DFT results

Crystal	Symmetry	System	Method	Remark	Result	experiment
MnCoGa2	I4/mmm	-	DFT-r2SCAN	-	mean atomic volume 13.1 Å³/atom	MnCoGa2 (Fm-3m): volume = 12.47 Å³/atom (diffraction)
TlOsO3	R-3	-	DFT-r2SCAN	-	maximum atomic magnetic moment μ_max 1.41 Bohr magnetons; saturation magnetization 0.39 T	-
Ca3ScAlSb4	R3c	no spin	DFT-r2SCAN	-	formation energy from the elements -0.99 eV per atom	-
SrAg2S2	I4_1/amd	-	DFT-r2SCAN	-	density ρ 5.11 g/cm³; formation energy ΔEcp relative to the most competing phases 5 meV atom⁻¹; E_coh 3.74 eV per atom	-
SrY2BiSe6	P1	-	DFT-r2SCAN	-	magnetization M 0.00 μ_B/atom	-
ordered Na0.5Li1.5S	P-3m1	(01-11) surface	DFT-r2SCAN	-	surface energy σ 0.21 J/m2	-
Ni3Te4	C2/m	-	r2SCAN+rVV10	the crystal is unstable	exothermicity of reaction with solid S 1.10 eV per S atom	-
inverse Heusler Mn2NiSb	-	-	DFT-r2SCAN	-	mean atomic volume 14.8 Å³/atom	-